Computed values

trigonal Lu$_2$O$_2$(CN$_2$) (No. 164) by HSE => mean atomic volume 13.2 Å3/atom
Li2P2S6 (C2/m) by HSE => theoretical bandgap energy 2.83 eV
tetragonal Ag$_2$BeSiTe$_4$ (No. 82) by r²SCAN => theoretical density 5.64 g/cm3, ΔE vs. competing phases -1 meV/atom, cohesive energy E$_c$ 3.11 eV per atom
InGa2N3 (Cmc21) by r2SCAN with independent particles and G0W0's gap, at long wavelengths => IPA birefringence Δn(0) in the static limit 0.018, n(0) (IPA) 2.33
orthorhombic Cu$_2$ZnGeTe$_2$S$_2$ (No. 42) by r2SCAN+rVV10 => bulk modulus K 68 GPa
triclinic Cs$_3$Mn$_3$V$_4$O$_{16}$ (No. 2) by r2SCAN+U => bulk modulus K 38 GPa
K2CoV2O7 (P-421m) by r2SCAN+U => maximum longitudinal piezoelectric coefficient d$_{33}$ 0.9 pC/N, maximum longitudinal piezoelectric stress coefficient 0.02 C/m², largest transverse piezoelectric stress coefficient e$_{31}$,f of a film clamped in plane 0.08 C/m², hydrostatic piezoelectric coefficient d$_h$ 0.0 pC/N, highest piezoelectric charge constant in shear 3.9 pC/N
rhombohedral CaGa$_2$I$_6$ (No. 146), start: r²SCAN by G₀W₀@r2SCAN => lowest direct r2SCAN+G0W0 bandgap 4.31 eV, r2SCAN-based G0W0 direct–fundamental gap difference 0.14 eV
ZnGaPS (R3m) by r2SCAN+rVV10 => theoretical density 4.16 g/cm3, ΔE vs. competing phases 22 meV/atom, cohesive energy E$_c$ 3.55 eV per atom
orthorhombic In$_4$Te$_3$ (No. 58) by G0W0 with spin-orbit coupling => theoretical bandgap energy 0.55 eV; vs experiment: band gap 0.46 eV
rhombohedral Zr$_6$Ti$_{12}$O(01$\bar{1}$2) (No. 166) by r²SCAN => surface energy per unit area 1.93 J m-2
cubic Sc$_4$C$_3$ (No. 220) by r2SCAN+rVV10 => bulk modulus K 122 GPa; vs experiment: bulk modulus 157 GPa
D019 Co3Pt (P63/mmc) by r²SCAN => bulk modulus K 229 GPa
Mg2Sn2AsP3 (C2), (210) surface by r2SCAN+rVV10 => surface energy per unit area 0.90 J m-2
NiAs-type ScTe (No. 194) by r2SCAN, for the best-conducting or the mean polarisation (remark: above a zero of ε1 at 2.05 eV that is too damped to count) => first plasmon energy E$_p$ (best-conducting or mean polarisation) 16.92 eV
rhombohedral ScZr$_4$Se$_8$ (No. 166) by r²SCAN => mean atomic volume 24.1 Å3/atom